DFT (r2SCAN) gives the Hf-Zr-Co-Ni compound HfZrCoNi in #38 (+2% equibiaxial strain in (001)) an atomic volume of 16.2 Å³ per atom.
DFT (r2SCAN) predicts that the V-Ru-Co compound VRuCo2 in #123 has an atomic volume of 11.5 Å³ per atom.
HSEsol gives Ta2NbRuN4 (tantalum niobium ruthenium nitride) in #25 an atomic volume of 10.4 Å³ per atom.
DFT-PBEsol gives Ag4TiTe4 (silver titanium telluride) in #121 an atomic volume of 28.0 Å³ per atom.
SevenNet-l3i5 (machine-learned potential) gives NbCoGe (niobium cobalt germanide) in #186 an atomic volume of 14.6 Å³ per atom.
Stillinger-Weber (force field) predicts that Zn2CdHgS3Se in Amm2 (+1.5% biaxial strain in the (100) plane) has an atomic volume of 23.5 Å³ per atom.
DFT-PBEsol gives TiAl3-type InPd3 in #139 (pressurized to 5 GPa) an atomic volume of 15.2 Å³ per atom.
AM05 gives the Ca-Y-Pt compound CaY2Pt3 in #123 an atomic volume of 20.7 Å³ per atom.
DFT (r2SCAN) predicts that PbGe5C2 in #25 has an atomic volume of 18.7 Å³ per atom.
r2SCAN+D4 gives AlGa4BN6 in #146 (pressurized to 2 GPa) an atomic volume of 10.0 Å³ per atom.
DFT-PBEsol predicts that the Ir-Sn compound IrSn2 in #225 has an atomic volume of 21.2 Å³ per atom. When IrSn2 (Fm-3m) is measured, the volume is 21.22 Å³/atom (diffraction).
PET-OMat-S (machine-learned potential) gives the Ba-Ni compound BaNi3 in #166 ([0001] axis strained uniaxially by +2%) an atomic volume of 20.0 Å³ per atom.
DFT-PBEsol predicts that TiPdAg2 in Pmmn has an atomic volume of 15.7 Å³ per atom.
DFT-PBEsol predicts that YZrP2 (yttrium zirconium phosphide) in #166 has an atomic volume of 19.7 Å³ per atom.
hybrid DFT (HSE06) predicts that Sn4GeTe5 in I4 has an atomic volume of 31.4 Å³ per atom.
PET-MAD-S 1.6 (machine-learned potential) gives CaHfO3 in R-3c an atomic volume of 12.9 Å³ per atom.
r2SCAN+rVV10 gives PbK2SeSO8 in #160 an atomic volume of 14.3 Å³ per atom.
DFT (r2SCAN) predicts that Pb2Ge3C in #8 (pressurized to 2 GPa) has an atomic volume of 23.3 Å³ per atom.
r2SCAN+rVV10 gives Pd5Ge2Si3 in P4/mmm an atomic volume of 14.8 Å³ per atom.
PET-OMat-S (machine-learned potential) predicts that Ir2P2TeS in P21 has an atomic volume of 17.2 Å³ per atom.
DFT (r2SCAN) predicts that AgSbSe in Pmn21 has an atomic volume of 25.3 Å³ per atom.
DFT-PBEsol gives chalcopyrite cadmium tin arsenide in #122 ([110] axis strained uniaxially by +1%) an atomic volume of 28.1 Å³ per atom.
HISS predicts that BeHg2Se3 in Cmc21 has an atomic volume of 24.1 Å³ per atom.
PET-OMAD-S (machine-learned potential) gives Al2NP in Cm (-1% uniaxial strain along [100]) an atomic volume of 14.6 Å³ per atom.
HSEsol gives CsLaHgBr6 (cesium lanthanum mercury bromide) in #149 (pressurized to 1 GPa) an atomic volume of 37.9 Å³ per atom.
HISS predicts that the Pd-Zn compound Pd5Zn in #12 has an atomic volume of 14.7 Å³ per atom.
DFT-PBEsol gives Ga5AlAs6 (gallium aluminum arsenide) in #156 an atomic volume of 22.7 Å³ per atom.
hybrid DFT (HSE06) predicts that CuZn3Te4 in P-43m (+2% biaxial strain in the (110) plane) has an atomic volume of 28.4 Å³ per atom.
r2SCAN-L predicts that Zn4CuGaAs (zinc copper gallium arsenide) in #123 has an atomic volume of 16.2 Å³ per atom.
DFT (r2SCAN) gives ordered Cd0.375Mg0.625S0.75Se0.25 in #156 an atomic volume of 24.5 Å³ per atom.
DFT (r2SCAN) predicts that PdCu3 in I4/mmm has an atomic volume of 12.4 Å³ per atom. Measurements on PdCu3 (P4/mmm) find a volume of 12.50 Å³/atom (diffraction).
MS1 predicts that the Sc-Fe-Ga compound ScFeGa5 in #123 has an atomic volume of 15.8 Å³ per atom.